Simulation summary

crystal, symmetry, case, functional, remark, result, observed
VCaSrO₄, I4mm, -, revTPSS, doubtful: it includes the strain energy of another functional's geometry, enthalpy of formation -2.79 eV per atom, -
MoWSe₄, P6̄m2, at 4.5 GPa, B3LYP, -, computed smallest valence-to-conduction band gap at the same k-point 2.383 eV, "MoWSe4 (alloy, P63/mmc) at ambient pressure: smallest direct gap 1.56 eV (optical absorption at room temperature)"
NbVS₄, P6̄m2, -2.4% biaxial strain in the (0001) plane, rVV10, -, unit-cell edge length a 3.223 Å; c-axis lattice parameter 12.27 Å; density ρ 4.093 g cm⁻³; average nearest-neighbour interatomic distance 2.428 Å; shortest bond length from Nb to its first coordination sphere 2.472 Å; longest Nb bond length in the first coordination shell 2.472 Å, -
SnHfSr₂O₆, P4/mmm, at 6 GPa, DFT-r2SCAN, doubtful, hole eff. mass (directional harmonic avg.) 1.293 m_e, -
MnSc₂S₄Cl₂, I4/mmm, +2.25% shear strain between [110] and [001], MACE-MPA-0 (machine-learned potential), -, E_strained − E_unstrained -1.558 meV/atom; shear stress component 0.321 GPa, -
Ga4Al2P5As, Cm, -1% biaxial strain in the (001) plane, RPBE, -, m_e* 0.14 m_e, -
Bi₂SbSe₃, P3m1, on the lattice of Bi2SbTe3, DFT (LDA), -, D(E) averaged from about 0.4 eV below to about 0.4 eV above E_F 0.163 states/eV per atom, -
Cu3Au-type Pt₃Sn, -, -, DFT-PBEsol, -, V/N 16.1 A^3/atom, volume 16.00 Å³/atom (diffraction)
Co₉MoTa₂, R3̄m, -1.6% uniaxial strain along [0001], DFT-PBEsol, -, V/N 11.3 A^3/atom, -
Ni₃CoB₂, C2, -1.2% biaxial strain in the (100) plane, DFT-PBE, -, V/N 8.6 A^3/atom, -
NiScP, F4̄3m, -, DFT-PBEsol, -, computed smallest valence-to-conduction band gap at the same k-point 1.371 eV, -
Mg₂SbS₂, P6₃/mmc, -, PBE+D3(BJ), doubtful, D(E) averaged from about 0.2 eV below to about 0.2 eV above E_F 0.777 states/eV per atom, -
SnTiPb₂O₆, Pmm2, -0.75% biaxial strain in the (100) plane, revPBE, -, hole eff. mass (directional harmonic avg.) 0.597 m_e, -
β-HGaO₂, -, -1% biaxial strain in the (001) plane, DFT-PBEsol, -, E_strained − E_unstrained 1.736 meV/atom; average in-plane stress (tensile positive) -3.615 GPa, -
CrV₂O₃F₆, Cc, -, PBE+U, -, net magnetic moment μ 0.33 μB/atom, -
In4GaAl2P7, R3m, at 2 GPa, DFT-PBE, -, m_e* 0.12 m_e, -
rock-salt InAs, Fm3̄m, -, revPBE+D3(BJ), without LO-TO splitting, maximum zone-center phonon frequency (no LO-TO splitting) 133 1/cm, "InAs (zincblende, F-43m): highest zone-centre phonon 217.4 cm⁻¹ (300 K, polarized micro-Raman)"
HfV3Nb2N6, P3m1, -, r2SCAN+SOC, doubtful: it includes the strain energy of another functional's geometry, enthalpy of formation -1.21 eV per atom, -
NbInSr₂O₆, P4/mmm, -, DFT (LDA), doubtful: the gap is so narrow that the bands may be crossed or inverted, computed smallest valence-to-conduction band gap at the same k-point 1.790 eV, -
Pt₂SSe, P6̄m2, -, DFT-PBEsol, -, D(E) averaged from about 0.2 eV below to about 0.2 eV above E_F 0.552 states/eV per atom, -
fluorite-type LaH₂, -, -, optB88-vdW, -, computed bandgap energy 0.00 eV, "band gap 0 eV (metallic, no gap)"
rock-salt LaAs, Fm3̄m, -, vdW-DF-cx, -, V/N 29.0 A^3/atom, volume 29.09 Å³/atom (diffraction)
FeEuC₄, Pbam, -, PBE+U, -, maximum local spin moment 6.800 μB, -
hcp Fe, P6₃/mmc, -, r2SCAN+rVV10, -, D(E) averaged from about 0.2 eV below to about 0.2 eV above E_F 1.164 states/eV per atom; average v_F 3.829 10⁵ m/s, -
cubic perovskite NbBaO₃, Pm3̄m, -1% biaxial strain in the (001) plane, AM05, -, D(E) averaged from about 0.2 eV below to about 0.2 eV above E_F 0.238 states/eV per atom, -
PtAl, R-3m, -, DFT-PBEsol, -, V/N 14.7 A^3/atom, -
ε-Fe2N-type W₂C, -, -, DFT (LDA), -, D(E) averaged from about 0.2 eV below to about 0.2 eV above E_F 0.560 states/eV per atom, -
ScLa₅O₉, P3m1, -, DFT-PBE, doubtful, hole eff. mass (directional harmonic avg.) 5.822 m_e, -
Ba2WCrO6, I4/mmm, -, DFT-r2SCAN, -, net magnetic moment μ 0.00 μB/atom, -
β-HgS, F4̄3m, -, DFT-r2SCAN, without LO-TO splitting, maximum zone-center phonon frequency (no LO-TO splitting) 161 1/cm, "HgS (F-43m): highest zone-centre phonon 177 cm⁻¹ (film, optical spectra)"
ReMoS₂Te₂, Imm2, "+2.4% biaxial strain in the (001) plane, other dimensions held", DFT-PBEsol, -, D(E) averaged from about 0.4 eV below to about 0.4 eV above E_F 0.447 states/eV per atom; E_strained − E_unstrained 11.12 meV/atom; average in-plane stress (tensile positive) 3.281 GPa, -
BiSbTe₃, Cm, Cm order with 48% unlike pairs, LAK, -, computed bandgap energy 0.26 eV, -